Compound & Space group & System & Method & Calculated band gap [eV] & lab value \\
\hline
CuMo$_{8}$ & I4/mmm, no. 139 & +1.5% uniaxial strain parallel to [110] & PBEsol & 0.00 & - \\
FeAsP & P2/m, no. 10 & using the RuAsP cell parameters & WC & 0.16 & - \\
PdAu$_{6}$Ga & I4/mmm, no. 139 & - & HISS+SOC & 0.00 & - \\
Y$_{3}$Rh$_{2}$LiIn$_{3}$ & P$\bar{6}$2m, no. 189 & - & PBEsol & 0.00 & - \\
GeCN2 & P63/mmc & - & r²SCAN0 & 1.59 & - \\
KYIn2Cl6 & R3 & +3% shear strain between [1-100] and [0001] & SCAN & 4.21 & - \\
Mg$_{4}$MnCd$_{3}$S$_{4}$Te$_{4}$ & Cm, no. 8 & - & TPSSh & 2.11 & - \\
Fe8Au & Immm & no spin & HSE06 & 0.00 & - \\
TaRhCoCu & F-43m & - & PBEsol & 0.00 & - \\
CoCuO$_{4}$ & Cmmm, no. 65 & using the IrCuO$_{4}$ cell parameters & HSE06 & 0.00 & - \\
HgGa$_{4}$As$_{4}$S & R3m, no. 160 & - & LDA & 0.16 & - \\
delta-Gd$_{6}$UO$_{12}$ & - & - & PBEsol & 1.46 & - \\
Ta8GaP3 & P422 & - & r²SCAN & 0.00 & - \\
CsGeS$_{3}$ & P$\bar{1}$, no. 2 & using the CsSnS$_{3}$ cell parameters & PBE0 & 3.16 & - \\
Ba$_{2}$FeCu$_{3}$Ga$_{10}$ & Cm, no. 8 & - & HSE06 & 0.00 & - \\
CuAl2-type AgIn$_{2}$ & - & - & HSE06 & 0.00 & band gap 0 eV (C16, a metal, no gap) \\
Cu$_{2}$GaAlO$_{4}$ & P$\bar{3}$m1, no. 164 & biaxial ε$_{∥}$ = +0.8%, (0001) plane & LDA & 1.36 & unstrained CuAl0.5Ga0.5O2 (alloy, R-3m): band gap 2.84 eV (optical absorption) \\
ScRu$_{2}$BP & Cmcm, no. 63 & using the YRu$_{2}$BP cell parameters & r²SCAN & 0.00 & - \\
M-gadolinium niobate & - & biaxial ε$_{∥}$ = +1%, (001) plane & r²SCAN & 4.16 & unstrained GdNbO4 (monoclinic fergusonite, C2/c): band gap 4.93 eV (powder, UV-vis diffuse reflectance) \\
Ti$_{2}$Pt$_{2}$S$_{3}$Se$_{5}$ & Pm, no. 6 & - & HSE06 & 0.43 & - \\
V5Pd & P4/mmm & - & PBEsol & 0.00 & - \\
PtAu$_{3}$Pd$_{3}$Al & C2/c, no. 15 & - & BEEF-vdW & 0.00 & - \\
TiSn3SSe7 & P3m1 & +1.5% biaxial strain in the (0001) plane & PBEsol0 & 1.49 & - \\
Au$_{2}$GeO$_{3}$ & P2$_{1}$/m, no. 11 & - & r²SCAN+D3(BJ) & 0.00 & - \\
La$_{3}$Ru$_{2}$Ge$_{3}$ & C2/m, no. 12 & biaxial ε$_{∥}$ = +2%, (010) plane & PBEsol+DMFT & 0.00 & - \\
Li$_{2}$CrBr$_{4}$ & C2/m, no. 12 & biaxial ε$_{∥}$ = -0.8%, (010) plane & r²SCAN & 0.80 & - \\
WMoCo$_{8}$Al$_{2}$ & P3m1, no. 156 & - & HSE06 & 0.00 & - \\
C$_{18}$H$_{12}$N$_{2}$Te$_{2}$ & C2, no. 5 & - & HSEsol & 3.02 & - \\
AlAsSSe$_{3}$ & P1, no. 1 & +1.6% strain along [010], no Poisson relaxation & AM05 & 1.07 & - \\
CdMg$_{2}$ZnTe$_{4}$ & Pmm2, no. 25 & - & LDA & 1.56 & - \\
SnPb5S2Se4 & C2/m & - & r²SCAN & 0.34 & - \\
Rh$_{2}$Cu$_{2}$Zn & R$\bar{3}$m, no. 166 & - & PBEsol & 0.00 & - \\